Calculated properties

ordered Sr0.5Ca0.5HfO3 [Imm2]; HSE06@PBE; calculated Eg^dir 5.989 eV
ordered Ga0.5Al1.5O3 [R3], uniaxially strained by +4.5% along [0001]; PBE0@PBE; calculated Eg^dir 6.996 eV; vs measured: Ga0.5Al1.5O3 (alloy, R-3c): band gap = 7.88 eV (film, XPS energy-loss onset)